DFT results

## intermetallic Ti8Ta18Mn (space group No. 229)
r2SCAN results
theoretical bandgap: 0.00 eV

## CoZnB (cobalt zinc boride) (space group No. 11)
r2SCAN results
formation energy: -0.17 eV/atom

## Cs3AgI2 (cesium silver iodide) (space group No. 164)
r2SCAN results
cell volume per atom: 47.8 Å³/atom

## MgMn2MoO6 (magnesium manganese molybdenum oxide) (space group No. 33)
r2SCAN+U results
cell volume per atom: 11.6 Å³/atom

## BiMg3O5 (bismuth magnesium oxide) (space group No. 58)
r2SCAN+rVV10 results
magnetic moment: 0.00 μB/atom

## Ni3MoO6 (nickel molybdenum oxide) (space group No. 12)
r2SCAN+U results
cell volume per atom: 11.1 Å³/atom

## Fe3CoB3 (iron cobalt boride) (space group No. 62)
r2SCAN results
cell volume per atom: 8.5 Å³/atom

## intermetallic YTh4CoPd14 (space group No. 12)
r2SCAN results
cell volume per atom: 18.0 Å³/atom

## ScAl2N3 (scandium aluminum nitride) (space group No. 38)
r2SCAN results
cell volume per atom: 10.8 Å³/atom

## V2MoO4 (vanadium molybdenum oxide) (space group No. 74)
r2SCAN+U results
D_calc: 5.38 g/cm³

## BaTiS3 (barium titanium sulfide) (space group No. 9)
r2SCANh results
theoretical bandgap: 1.23 eV
experiment: BaTiS3 (quasi-1D hexagonal, P63cm): band gap = 0.35 eV (polarised infrared transmission)

## GeSe2 (space group P-3m1)
r2SCAN+rVV10 results
formation energy: -0.17 eV/atom
experiment: GeSe2 (phase not stated): formation enthalpy = -93.2 kJ/mol (single crystal, 298.15 K, mean of two discrepant calorimetric methods, uncertainty 12 kJ/mol, fluorine combustion)

## CdBe2O3 (cadmium beryllium oxide) (space group No. 6)
r2SCAN results
magnetic moment: 0.00 μB/atom

## Mg2SbSe3Br (space group No. 164)
diffusion Monte Carlo on cohesion (with LDA's fixed nodes, against r2SCAN+rVV10) results
ΔE_coh (DMC − DFT): -0.19 eV/atom

## PtSi (platinum silicide) (space group No. 198)
r2SCAN results
D_calc: 12.35 g/cm³
energy relative to competing phases: 237 meV atom⁻¹
cohesion energy: 5.63 eV/atom
density of states at the Fermi level: 0.11 per eV per atom
experiment: PtSi (Pnma): density = 12.4 g/cm³ (300 K)

## PdOsS3 (space group Pna21)
r2SCAN+rVV10 results
formation energy: -0.28 eV/atom